Computed values

Task: estimate the DFT-PBEsol result for Pd2AgSn8 in C2/m.
Answer: average volume per atom 23.5 Å3/atom

Task: estimate the DFT-PBEsol result for triclinic Cd4FeOSeTe3 in P1.
Answer: average volume per atom 27.0 Å3/atom

Task: estimate the PET-MAD-S 1.6 (machine-learned potential) result for monoclinic Ge4La3Pd2 in C2/m.
Answer: average volume per atom 23.0 Å3/atom

Task: estimate the DFT-PBEsol result for alpha-O4TeV.
Answer: average volume per atom 12.3 Å3/atom
As measured, it has a volume of 13.41 Å³/atom (diffraction).

Q: What does DFT-r2SCAN give for tetragonal FeIn3Sc4 in P4/mmm?
A: The average volume per atom is 20.9 Å3/atom.

Q: What does HSE06+D3 give for ScInS3 in P21/m?
A: The average volume per atom is 24.7 Å3/atom.

Q: What does DFT-HSE06 give for orthorhombic AgCuLi4 in Amm2?
A: The average volume per atom is 15.7 Å3/atom.

Q: What does PET-OMAD-S (machine-learned potential) give for orthorhombic Au2BiSn in Pmmn?
A: The average volume per atom is 23.7 Å3/atom.